Q: What does an independent-particle absorption spectrum (r²SCAN+rVV10, shifted to HSE06's gap) give for InTe [P63/mmc]?
A: The optical birefringence at 589 nm is 0.178, the real part of the complex refractive index at 589 nm is 3.57 and the calculated absorption onset relative to the band gap is 0.28 eV.

Task: estimate the r²SCAN result for Ga3O9Sc2Tl [P63cm, No. 185].
Answer: shear modulus G 73 GPa and Young's modulus (Y) 193 GPa

Task: estimate the a learned potential, harmonic, on a structure that the potential relaxed and DFT didn't result for KSrNbO4 [I4mm].
Answer: lowest Γ-point optical phonon frequency from a machine-learned potential (negative if imaginary) -88 cm-1, highest Γ-point phonon frequency without LO-TO splitting (machine-learning potential) 698 cm-1, lowest phonon frequency at cell-doubling wavevectors from a machine-learning potential (negative if imaginary) -82 cm-1, most negative phonon frequency (MLIP, 0 if no imaginary modes) -88 cm-1 and maximum phonon frequency (machine-learning potential) 897 cm-1

Task: estimate the r²SCAN+rVV10 result for Cs6Ca5In4Cl20 [P1].
Answer: calculated energy gap 3.77 eV

Q: What does r²SCAN give for Ge2N2O [Cmc21, No. 36]?
A: The density ρ is 4.55 g/cm³, the energy relative to competing phases is 4 meV atom⁻¹ and the cohesion energy is 4.69 eV/atom.

Q: What does r²SCAN+rVV10 give for zinc indium selenide [R3m, No. 160] (remark: or more)?
A: The largest principal effective mass of holes is 50 m₀.

Q: What does r²SCAN give for F6K2Se [P-3m1, No. 164]?
A: The cell volume per atom is 14.9 Å3/atom.

Task: estimate the RPBE against the same mixture result for Co2AlGe2 [P-3m1] (compare: mixture).
Answer: RPBE reaction energy for formation from the competing phases 40 meV atom⁻¹

Task: estimate the PBEsol result for CdHgRh [P4/mmm, No. 123].
Answer: square-wire resistivity ρ (w = 8 nm, T = 300 K) 18.0 μΩ cm

In experiments on Ga2SrTe4 (I4/mcm), the band gap is 0.93 eV (powder, 295 K, diffuse reflectance).
Task: estimate the HSE06 result for Ga2SrTe4 [I-4, No. 82].
Answer: calculated direct band gap 2.58 eV and density ρ 4.96 g/cm³

Q: What does r²SCAN+rVV10 give for HfN2Zn [P63mc, No. 186]?
A: The E_form is -1.23 eV/atom.

Task: estimate the r²SCAN result for Be2S4Si [I-42m, No. 121].
Answer: ε(0) 7.5